Computed values

CaLu2ZrCu4 (space group R-3m), -1.5% uniaxial strain along [0001] by DFT-PBEsol => DOS near EF (about ±0.2 eV) 0.775 states/eV per atom
Sr2TiMnS6 (space group Fm-3m) by TPSS => DOS near EF (about ±0.2 eV) 0.312 states/eV per atom, spin polarization ratio near the Fermi energy -27.16 %, maximum spin magnetic moment on a single atom 2.503 μB
Ti9Nb (space group P-6m2), uniaxially strained by +3% along [0001] by PET-MAD-S 1.6 (machine-learned potential) => volume per atom 17.9 A^3/atom
zinc metastannate (ZnSnO3) (space group R32) by rigid-ion Morse (force field) => K0 160 GPa
BaMn2P2O8 (space group P-3) by DFT-r2SCAN => maximum spin magnetic moment on a single atom 4.530 μB
TaVO4 (space group P2_1/c) by PET-OMat-S (machine-learned potential) => lowest q = 0 optical phonon frequency ν_opt (minus sign if imaginary) 69.74 cm^-1
LuTlSSe (space group R3m) by DFT-PBE (remark: doubtful) => ρ 7.556 g/cc, lattice parameter a 4.026 angstrom, c-axis length 23.03 angstrom, mean distance between the lutetium site and the 6 closest atoms 2.770 angstrom
ScSnSbS4, sheet by HSEsol => calculated smallest valence-to-conduction band gap at the same k-point 1.330 eV
CaSrSn2O6 (space group P4/mmm) by rigid-ion Morse (force field) => lowest q = 0 optical phonon frequency ν_opt (minus sign if imaginary) -36.21 cm^-1
YSc2AlN4 (space group I-4m2), under biaxial strain of +1.5% in the (001) plane, other dimensions fixed by PET-OMat-S (machine-learned potential) => E_strain 6.948 meV per atom, mean in-plane stress σ∥ (positive = tensile) 6.007 GPa
InGa7Se7S (space group P3m1), applied [1-100]–[0001] shear of +2.25% by DFT (LDA) => conduction-band effective mass 0.11 m_0
CdBeTiPb2 (space group P4/nmm) by PET-OMat-S (machine-learned potential) => volume per atom 24.2 A^3/atom
calcium metavanadate (CaV2O6) (space group C2/m), uniaxially strained by +0.5% along [001] by DFT-PBEsol => volume per atom 14.6 A^3/atom
FeGa3 (space group P42/mnm) by DFT-PBEsol => formation energy -0.29 eV/atom [observed: formation enthalpy = -99.2 kJ/mol (powder, 298 K, direct synthesis calorimetry)]
LiPt4Au2Cd (space group Pmmm) by PET-OMat-S (machine-learned potential) => volume per atom 16.3 A^3/atom
open-framework silicon (Si24) (space group Cmcm), (001) in-plane biaxial strain of -1.5% by PET-OMat-S (machine-learned potential) => E_strain 5.735 meV per atom, mean in-plane stress σ∥ (positive = tensile) -2.814 GPa
La2MgIn9 (space group P-3m1), (0001) in-plane biaxial strain of -1.5% by DFT-r2SCAN => lattice parameter a 6.538 angstrom, c-axis length 8.363 angstrom, ρ 7.163 g/cc, mean nearest-neighbor separation 3.240 angstrom, minimum first-shell distance around La 3.275 angstrom, longest La bond length in the first coordination shell 3.429 angstrom
Cd2HfGeO6 (space group R3), at 4 GPa by HSE06@PBE => calculated band gap 3.89 eV
Al3B3N5As (space group Amm2) by DFT (LDA) => DOS near EF (about ±0.4 eV) 0.125 states/eV per atom
AlB2-type tantalum diboride, at a pressure of 4 GPa by DFT-PBE => basal-plane ρλ 5.876 10⁻¹⁶ Ω m², c-axis resistivity scaling figure of merit (ρ0λ) 5.606 10⁻¹⁶ Ω m²
LiNbO3-type ZnTiO3 (space group R3c) by PBEsol0 => calculated smallest valence-to-conduction band gap at the same k-point 5.319 eV [observed: ZnTiO3 (R-3): band gap = 3.1 eV]
CaZn2P2 (space group P-3m1), in the unit cell of CaZn2As2 by DFT-PBE (remark: without LO-TO splitting) => ω_max(Γ) 272 cm^-1
VFe2Al (space group Fm-3m), +2% biaxial strain in the (110) plane by DFT-PBE => volume per atom 12.0 A^3/atom
Mn2Pt2SnSb (space group R3m) by SCAN => calculated band gap 0.00 eV